First-principles data

| Crystal | Symmetry | System | Theory | Remark | Result | experiment |
|---|---|---|---|---|---|---|
| orthorhombic As3Ga5InN3 | Pmm2 | - | hybrid DFT (HSE06) | - | computed band gap 0.00 eV | - |
| rhombohedral Al2BaHfO6 | R32 | - | MACE-MPA-0 (machine-learned potential) | - | energy of formation -3.00 eV per atom | - |
| tetragonal Mo8TiV3 | P-4m2 | - | PET-OMat-S (machine-learned potential) | - | lowest optical phonon at the zone centre (negative if imaginary) 110.4 cm⁻¹ | - |
| β-BiNbO4 | - | biaxially strained by +1% in the (010) plane, cell otherwise fixed | DFT (r2SCAN) | - | mean distance to the nearest neighbour 1.978 Å; shortest distance from O to its first shell of neighbours 1.834 Å; longest distance from O to its first shell of neighbours 2.370 Å | - |
| HfPdCu | I4mm | - | HISS | - | density of states within about 0.2 eV of the Fermi level 0.264 states/eV per atom; mean Fermi velocity 7.000 10⁵ m/s | - |
| monoclinic AgCoNiSb4 | C2/m | under biaxial strain of +1% in the (010) plane | PET-OMat-S (machine-learned potential) | - | volume 21.1 Å³ per atom | - |
| N-Nb2O5 | C2/m | -2.4% biaxial strain in the (001) plane | PET-OMat-S (machine-learned potential) | - | energy relative to the unstrained cell 19.60 meV/atom; mean in-plane stress, positive in tension -8.681 GPa | - |
| L12 Au3Cu | - | under biaxial strain of -2% in the (111) plane | DFT (r2SCAN) | - | volume 15.9 Å³ per atom | unstrained Au3Cu (Pm-3m): volume = 15.58 Å³/atom (diffraction) |
| hexagonal As2NiZr2 | P63/mmc | - | DFT (r2SCAN) | - | density of states within about 0.2 eV of the Fermi level 0.192 states/eV per atom; shear modulus (Hill average) 74.06 GPa; Young's modulus (Hill average) 190.3 GPa; elastic constant C11 261.7 GPa; elastic constant C12 116.3 GPa; elastic constant C13 106.4 GPa | - |
| Sc2Co4SnGe | P4/nmm | - | DFT-PBEsol | - | volume 13.5 Å³ per atom | - |
| PdNi2B | Cmcm | +1% biaxial strain in the (001) plane | DFT-PBEsol | - | density of states within about 0.2 eV of the Fermi level 0.646 states/eV per atom; energy relative to the unstrained cell 1.428 meV/atom; mean in-plane stress, positive in tension 2.181 GPa | - |
| monoclinic Bi2S3SbSc6 | C2/m | - | DFT (r2SCAN) | - | mean distance from the S site to its 6 nearest neighbours 2.657 Å | - |
| orthorhombic O3PbSr | Imma | - | DFT (LDA) | doubtful: it includes the strain energy of another functional's geometry | energy of formation -2.11 eV per atom | O3PbSr (Pnma): formation enthalpy = -1.968 eV/atom (powder, 298.15 K, isoperibol solution calorimetry in 6M HCl) |
| La2OsFeSi4 | Amm2 | - | AM05 | - | density of states within about 0.2 eV of the Fermi level 0.596 states/eV per atom | - |
| tetragonal Ag2AlBaS4 | I-42m | - | DFT (r2SCAN) | - | energy of formation -1.13 eV per atom | - |
| Cs2SnClBr5 | I4mm | - | hybrid DFT (HSE06) | - | mean electron mass 0.48 electron masses | - |
| tetragonal Co3CuPt4 | P4/mmm | - | DFT-PBEsol | - | energy of formation -0.09 eV per atom | - |
| AuTlI4 | C2/m | at 2 GPa | PET-MAD-S 1.6 (machine-learned potential) | - | volume 36.3 Å³ per atom | - |
| Mn4Si7 | P-4c2 | +1.6% uniaxial strain along [001], other dimensions held | hybrid DFT (HSE06) | - | mean electron mass 1.37 electron masses | - |
| hexagonal CuInPd | P-6m2 | - | DFT (r2SCAN) | - | density 9.906 g/cm³; mean distance to the nearest neighbour 2.605 Å; lattice constant a 4.485 Å; lattice constant c 10.96 Å; mean distance from the Pd site to its first shell of neighbours 2.873 Å | - |
| cubic Ga2OTi6 | Fm-3m | - | SevenNet-0 (machine-learned potential) | without LO-TO splitting | top optical phonon 387 cm⁻¹ | - |
| tetragonal Au3Y4Zn | P4/mmm | - | DFT-PBEsol | - | elastic constant C33 126.7 GPa; elastic constant C44 39.53 GPa; Poisson's ratio (Hill average) 0.322; longitudinal speed of sound in a polycrystal 3.758 km/s; transverse speed of sound in a polycrystal 1.925 km/s; elastic Debye temperature 228.4 K | - |
| beta-acetonitrile (C2H3N) | Cmc21 | - | evGW0@r2SCAN | - | computed band gap 11.35 eV | - |
| C4H5NO3 | P212121 | at 3 GPa | MS1 | doubtful | hole mass (harmonic mean over directions) 6.744 m_e | - |
| Ti2VNi3 | R-3m | -2% uniaxial strain along [1-100] | DFT (r2SCAN) | - | density of states within about 0.2 eV of the Fermi level 1.241 states/eV per atom; energy relative to the unstrained cell 3.960 meV/atom; uniaxial stress, positive in tension -5.014 GPa | - |
| Fe3Cu5 | P2/m | at 4 GPa | DFT-PBEsol | doubtful | volume 11.1 Å³ per atom | - |
| tetragonal Au4Mg3Nb | P4/mmm | under biaxial strain of +1% in the (001) plane | PET-OMat-S (machine-learned potential) | - | energy relative to the unstrained cell 0.578 meV/atom; mean in-plane stress, positive in tension 0.537 GPa | - |
| orthorhombic Mg2PbSe2Te | Immm | - | DFT-PBEsol | - | energy of formation -0.83 eV per atom | - |
| NbS2 | P63/mmc | started as P63/mmc | r2SCAN+D3(BJ) | - | energy of formation -1.28 eV per atom | NbS2 (phase not stated): formation enthalpy = -356 kJ/mol, or -1.23 eV/atom (298.15 K) |
| NbSiSe | P4/nmm | -0.8% biaxial strain in the (001) plane | HSE06+D3(BJ) | - | computed band gap 0.00 eV | - |
| 3R-MoSe2 | R3m | +1% uniaxial strain parallel to [0001] | HSE06+D3 | - | computed smallest direct gap 2.045 eV; hole mass (harmonic mean over directions) 0.911 m_e | MoSe2 (P63/mmc): hole mass = 0.6 m_e (monolayer, 80 K, micro-ARPES); unstrained MoSe2 (P63/mmc): smallest direct gap = 1.55 eV (single crystal, 300 K, A exciton transition energy, exciton binding not added, piezoreflectance) |
| tetragonal CuPPt5 | P4/mmm | under biaxial strain of -1.5% in the (001) plane | DFT (r2SCAN) | - | density of states within about 0.2 eV of the Fermi level 0.662 states/eV per atom; energy relative to the unstrained cell 7.455 meV/atom; mean in-plane stress, positive in tension -5.710 GPa | - |